Calculated properties

BiSbSeTe$_2$ (Imm2) was studied in PBEsol, where its DOS within ~0.2 eV of E$_F$ equals 0.647 states/eV per atom.
the barium hafnium oxide BaHfO$_2$ (R3m) was studied in PBEsol, where its a-axis length equals 3.653 Å, its unit cell dimension c equals 20.43 Å, its mass per unit volume equals 7.340 g/cc and its average nearest-neighbour interatomic distance equals 2.144 Å.
Within PET-OMat-S (machine-learned potential), Cu$_4$CoIrMoW (Amm2) is found to have an average volume per atom of 13 Å³/atom.
Within PBEsol, Pt2PdNiGe4 (Pm) is found to have an average volume per atom of 15 Å³/atom.
the magnesium zinc oxide MgZnO$_2$ (P3m1) ((0001) biaxial strain, ε = -1.5%) was studied in GW (G₀W₀@PBE), where its theoretical bandgap equals 3.4 eV. In experiments on MgZnO2 (alloy, P63mc), the band gap is 4.5 eV (film).
Within rev-vdW-DF2, AlB$_5$Sb$_6$ (Pm) is found to have an average distance from the Sb site to the atoms in its nearest-neighbour shell of 2.316 Å.
Within GW (G₀W₀@PBE), zinc-blende BP (F-43m) (+2.4% biaxial strain in the (001) plane, other dimensions held) is found to have a theoretical bandgap of 1.7 eV. Experimentally, unstrained BP (F-43m) has a band gap of 2.0 eV (298 K).
Within LDA, BiSnSbTe$_4$ (R3m) is found to have a K$_0$ of 49 GPa.
Mo2SSeTe2 (P-6m2) (P-6m2 order with 14% unlike pairs) was studied in PET-OMat-S (machine-learned potential) (remark: doubtful: it includes the strain energy of another functional's geometry), where its E$_{form}$ equals -0.5 eV/atom.
Within PBE, trigonal tellurium (P3$_1$21) is found to have a wavenumber of the lowest-lying optical phonon at the Brillouin zone centre (negative if imaginary) of 81.44 cm-1.
An isolated sheet of boron nitride was studied in PBE, where its a-axis length equals 2.511 Å, its average nearest-neighbour interatomic distance equals 1.450 Å, its thickness excluding van der Waals radii equals 0.000 Å, its shortest bond length from B to its first coordination sphere equals 1.450 Å and its largest B–ligand distance in the first coordination shell equals 1.450 Å.
the barium niobium oxide Ba$_4$Nb$_2$O$_9$ (P-3m1) was studied in SCAN (remark: doubtful: it includes the strain energy of another functional's geometry), where its E$_{form}$ equals -3.2 eV/atom.
Within PBE, NiAsP$_3$ (P-1) is found to have an average volume per atom of 17 Å³/atom.
the indium gallium selenide In$_3$GaSe$_4$ (Cm) was studied in PBE+D3(BJ), where its a-axis length equals 16.62 Å, its cell parameter along the b axis equals 3.965 Å, its unit cell dimension c equals 6.886 Å, its mass per unit volume equals 5.394 g/cc, its average nearest-neighbour interatomic distance equals 2.588 Å and its β (conventional cell) equals 97.91 °.
Within rigid-ion Morse (force field), zirconium titanate (I-4m2) (uniaxial strain ∥ [110]: +1%) (remark: without LO-TO splitting) is found to have a highest phonon wavenumber at q = 0 (without LO–TO splitting) of 932 cm-1. Experimentally, unstrained ZrTiO4 (alloy, Pbcn) has a highest zone-centre phonon of 799 cm⁻¹ (Raman spectroscopy).
the magnesium tin zinc oxide MgSn$_3$Zn$_2$O$_6$ (P3m1) was studied in PBE (remark: doubtful), where its average electron effective mass equals 0.68 m_e.
Within GW (G₀W₀@PBEsol), beta-sodium disulfide (P6$_3$/mmc) ((11-20) biaxial strain, ε = +1.5%) is found to have a theoretical lowest direct bandgap of 2.763 eV.
Within r2SCAN, hcp yttrium (uniaxial strain ∥ [11-20]: +0.75%) (remark: without LO-TO splitting) is found to have a highest phonon wavenumber at q = 0 (without LO–TO splitting) of 160 cm-1.
Na2MgC2O6 (R-3) (at 5 GPa) was studied in PBE, where its wavenumber of the lowest-lying optical phonon at the Brillouin zone centre (negative if imaginary) equals 115.8 cm-1, its mean electronic dielectric constant ε$_∞$ equals 2.516, its directionally averaged long-wavelength refractive index equals 1.586 and its Δn (n$_e$ − n$_o$) equals -0.166. In experiments on Na2MgC2O6 (eitelite, R-3) at ambient pressure, the refractive index is 1.6052 (at 589 nm, in the basal plane).
PtHfS$_2$Se$_2$ (Pm) was studied in LDA, where its average electron effective mass equals 0.49 m_e.
orthoferrite SmFeO3 (Pnma) was studied in PBE+U, where its a-axis length equals 5.670 Å, its cell parameter along the b axis equals 7.780 Å and its unit cell dimension c equals 5.421 Å. When SmFeO3 (Pnma) is measured, a = 5.591, b = 7.711, c = 5.402 Å (295 K, powder XRD, on the paper's own axes).
In3Mn3V2O14 (P31m) was studied in PBE+U, where its magnetization M equals 0.5 μB/atom.
Within HSE06@PBE, AlRbSiO$_4$ (P6$_3$) (uniaxial strain ∥ [11-20]: +1.5%) is found to have a theoretical lowest direct bandgap of 6.216 eV.
FePb$_2$O$_3$F (P4/nmm) was studied in PBE+U, where its E$_{form}$ equals -1.8 eV/atom.